Simulation summary

| Formula | Space group | Functional | Remark | Result | measured |
|---|---|---|---|---|---|
| AuAgIn8 | C222 | DFT (PBE) | - | calculated band gap E_g 0.0 eV | - |
| SiO2 | P6222 | PET-OMAD-S+D3(BJ) (machine-learned potential) | without LO-TO splitting | ω_max(Γ) 1176 cm⁻¹ | SiO2 (P42/mnm): highest zone-centre phonon = 966.2 cm⁻¹ (Raman) |